First-principles data

- Sc5Ni (P63/mmc): DFT (PBEsol) formation energy 0.00 eV/atom
- K2NaLiPbO4 (Cm): MACE-MPA-0 (machine-learned potential) volume 15.9 Å³/atom
- Co₃Pd₂Ge₃ (P3m1): HSE06 hybrid DFT calculated band gap 0.00 eV
- VIr₄Fe₃ (I4/mmm): DFT (PBEsol) (remark: not the ground state; doubtful: it relaxed to a cell whose proportions differ from the given one's by over 8%) transverse speed of sound in a polycrystal 3.220 km/s, elastic Debye temperature 455.8 K
- PbCrF6 (I4/m): DFT (PBEsol) (remark: without LO-TO splitting) highest zone-center phonon frequency 602 cm-1
- Co3Ni4 (R3), +4.5% shear strain between [1-100] and [0001]: WC net magnetic moment 1.06 μB/atom
- CaCoNiSiGe (P4mm): MACE-MPA-0 (machine-learned potential) bulk modulus 98 GPa
- Sr₂LuRuO₆ (P4/mmm): vdW-DF2 (remark: not the ground state; doubtful: it includes the strain energy of another functional's geometry) formation energy -2.66 eV/atom
- C₃H₈ClNO₄ (P2₁/c), at 2 GPa: rVV10 volume 8.3 Å³/atom; vs experimental value: C3H8ClNO4 (P21/c) at ambient pressure: volume = 9.71 Å³/atom (293 K, diffraction)
- CsLaS₂ (R-3m): DFT-LDA (remark: doubtful) hole mass (harmonic mean over directions) 0.770 m_e
- PoSe₃ (Im-3m), +2.25% biaxial strain in the (001) plane: MS0 volume 26.3 Å³/atom
- ordered Cd₀.₅Zn₀.₅Se (Pmc2₁): HSE06 hybrid DFT calculated band gap 1.85 eV; vs experimental value: Cd0.5Zn0.5Se (alloy, F-43m): band gap = 2.1 eV (experimental value quoted from Adachi's 2009 compilation)